DFT results

r2SCAN meta-GGA gives Sc2CS (R-3m) an atomic volume of 15 Å³/atom.

HSE06 hybrid DFT predicts that BaTbMgFeO5 (P4mm) has a ΔE$_{f}$ of -2.7 eV/atom.

HSE06 hybrid DFT gives ruarsite (RuAsS) (P2$_{1}$/c) a ΔE$_{f}$ of -0.7 eV/atom.

r2SCAN meta-GGA predicts that the monoclinic Ta$_{7}$Ni$_{18}$Pd$_{3}$ (001) surface (P2$_{1}$/m) (spin-unpolarized) has a work function of 4.9 eV.

HSEsol gives hexagonal Sr$_{5}$V$_{3}$O$_{13}$ (P$\bar{6}$) a calculated E$_{g}$ of 3.8 eV.

r2SCAN+rVV10 predicts that monoclinic AsBr3Rb4 (001) (P21, no. 4) has a surface formation energy of 0.1 J/m2.

r2SCAN meta-GGA predicts that monoclinic Hf$_{2}$Ta$_{4}$C$_{5}$ (C2/c) has an atomic volume of 12 Å³/atom.

r2SCAN meta-GGA gives the (0001) surface of ScNi3 (R-3m) a work function of 3.3 eV.

r2SCAN meta-GGA gives triclinic Ba$_{5}$Ta$_{24}$O$_{63}$(BO$_{3}$) (P1) a ΔE$_{f}$ of -3.1 eV/atom.

r2SCAN meta-GGA predicts that Sc3As2Se (Immm) has an atomic volume of 20 Å³/atom.

r2SCAN meta-GGA predicts that monoclinic Sr$_{2}$PrSbO$_{6}$ (P2$_{1}$/c) has a modulus of rigidity of 65 GPa and a Young's modulus of elasticity of 167 GPa.

r2SCAN+U gives orthorhombic ZnNiSnO$_{4}$ (Imma) a modulus of rigidity of 70 GPa and a Young's modulus of elasticity of 185 GPa.

r2SCAN meta-GGA gives the (001) surface of Co3Ga2Sb (P4/nmm) a surface formation energy of 0.2 J/m2.

r2SCAN meta-GGA predicts that the orthorhombic Sc$_{2}$Fe$_{3}$Co (011) surface (Cmcm) has a surface formation energy of 2.2 J/m2.

r2SCAN meta-GGA gives orthorhombic NiCu$_{17}$Ge$_{2}$ (Pmm2) a volumetric mass density of 9.09 g/cm3, a decomposition energy ΔE$_{d}$ (compound minus competing phases) of 35 meV atom⁻¹, a cohesive energy per atom of 3.92 eV/atom and a D(E$_{F}$) of 0.32 per eV per atom.

the study of doping limits (r2SCAN+rVV10, against HSE06's band edges) predicts that tetragonal LiCu$_{4}$Mg$_{10}$In$_{5}$Te$_{20}$ (I$\bar{4}$) has a p-type dopability limit above the valence band edge of 0.59 eV, an n-type doping limit (E$_{CBM}$ − E$_{F}$) of 0.64 eV and a lesser of the p-type doping limit above E$_{V}$ and the n-type doping limit below E$_{C}$ of 0.59 eV.

r2SCAN meta-GGA predicts that the orthorhombic Mg$_{2}$HgAs$_{2}$ (001) surface (Ibca) (remark: perhaps lowered by a distortion) has a surface formation energy of 0.6 J/m2.

r2SCAN (on a learned potential's structures, which DFT didn't relax again where its forces were small, with any size correction from that potential's own relaxations) gives cubic magnesium orthotellurate (Mg$_{3}$TeO$_{6}$) (Ia$\bar{3}$) (ion: Cu, by: interstitial, directions: 1) an E$_{m}$ (Cu_i, lowest-barrier path) of 0.92 eV.

r2SCAN meta-GGA gives monoclinic Ta$_{3}$Be$_{2}$B$_{4}$ (C2/m) a ΔE$_{f}$ of -0.7 eV/atom.

HSE06 hybrid DFT gives tetragonal manganese tantalate (MnTa$_{2}$O$_{6}$) (P4$_{2}$/mnm) a calculated E$_{g}$ (direct) of 3.27 eV, a volumetric mass density of 8.02 g/cm3 and a decomposition energy ΔE$_{d}$ (compound minus competing phases) of 7 meV atom⁻¹. In experiments on MnTa2O6 (manganotantalite, Pbcn), the density is 8.003 g/cm³ (given as specific gravity).

r2SCAN+rVV10 gives rhombohedral Be$_{4}$As$_{2}$O (R$\bar{3}$) a ΔE$_{f}$ of -0.7 eV/atom.

r2SCAN meta-GGA predicts that Ir2SnSb (P-6m2) has a ΔE$_{f}$ of -0.3 eV/atom.

r2SCAN meta-GGA predicts that orthorhombic Y$_{2}$Co$_{3}$Al$_{9}$ (Cmcm) has an atomic volume of 16 Å³/atom. Experiment gives it a volume of 15.83 Å³/atom (diffraction).

r2SCAN+rVV10 predicts that rhombohedral copper(I) hexafluorophosphate (CuPF$_{6}$) (R$\bar{3}$) has a bulk modulus K of 34 GPa.